* Ti<sub>2</sub>CuAl<sub>5</sub> (P4/mmm): PET-OMAD-S (machine-learned potential) formation energy per atom -0.28 eV/atom
* TiCo<sub>4</sub>Cu<sub>3</sub> (I4/mmm): optB88-vdW (remark: doubtful: it includes the strain energy of another functional's geometry) formation energy per atom 0.03 eV/atom
* Zn2SnSe2S2 (C2): LDA formation energy per atom -0.60 eV/atom
* RuPd<sub>5</sub> (P-62m): LDA (remark: doubtful: it includes the strain energy of another functional's geometry) formation energy per atom 0.17 eV/atom
* La<sub>2</sub>PTe (P4/mmm): RPA@r²SCAN formation energy per atom -1.64 eV/atom
* AgCdSbO4 (I-4): GGA-PBEsol formation energy per atom -0.84 eV/atom
* Mg<sub>3</sub>SeO<sub>2</sub> (Cmc2<sub>1</sub>): BLYP (remark: doubtful: it includes the strain energy of another functional's geometry) formation energy per atom -2.31 eV/atom
* Ag4I3Cl (Pm-3m): PET-OMAD-S (machine-learned potential) formation energy per atom -0.28 eV/atom
* Mg<sub>2</sub>Al<sub>2</sub>S<sub>2</sub>Se<sub>3</sub> (P-3m1): PET-MAD-S 1.6+D3(BJ) (machine-learned potential) formation energy per atom -1.37 eV/atom
* Ba5SrZrO8 (Immm): r²SCAN+D3(BJ) formation energy per atom -3.06 eV/atom
* Mg4LaAg (P4/mmm): AM05 formation energy per atom -0.11 eV/atom
* InGaB<sub>2</sub>As<sub>3</sub>Sb (Cm): GGA-PBEsol formation energy per atom 0.13 eV/atom
* Zr<sub>3</sub>ZnAl<sub>2</sub> (P4/mmm): r²SCAN+rVV10+SOC formation energy per atom -0.42 eV/atom
* Ba<sub>3</sub>SrN<sub>4</sub>Br<sub>2</sub> (P1): GGA-PBEsol formation energy per atom -1.26 eV/atom
* Au<sub>2</sub>InSnSb<sub>2</sub> (R3m): rev-vdW-DF2 formation energy per atom -0.01 eV/atom
* WTlOBr<sub>4</sub> (C2/m): r²SCAN (remark: doubtful: it includes the strain energy of another functional's geometry) formation energy per atom -1.14 eV/atom
* SnHfO<sub>3</sub> (R3m), started as R3m: r²SCAN formation energy per atom -2.70 eV/atom
* Cu<sub>2</sub>GeSe<sub>3</sub> (P31m): SOGGA formation energy per atom -0.13 eV/atom [expt.: Cu2GeSe3 (Cc): formation enthalpy -170 kJ/mol, or -0.3 eV per atom (at 298 K, by electromotive force measurements)]
* MgCdPb<sub>4</sub>S<sub>2</sub>Se<sub>4</sub> (Cm): GGA-PBEsol formation energy per atom -0.63 eV/atom
* CaCuGeSi<sub>2</sub> (I4mm): MS2 formation energy per atom -0.15 eV/atom
* Sc<sub>2</sub>MnOs<sub>2</sub>Sn (P-3m1): AM05 (remark: doubtful: it includes the strain energy of another functional's geometry) formation energy per atom -0.13 eV/atom
* Ag<sub>2</sub>LiSbTe<sub>4</sub> (I-42m): LDA (remark: doubtful: it includes the strain energy of another functional's geometry) formation energy per atom -0.10 eV/atom
* LaAg<sub>3</sub>Al<sub>2</sub> (P6/mmm): rev-vdW-DF2 formation energy per atom -0.26 eV/atom
* Pb5ZnS6 (P-3m1): WC (remark: doubtful: it includes the strain energy of another functional's geometry) formation energy per atom -0.52 eV/atom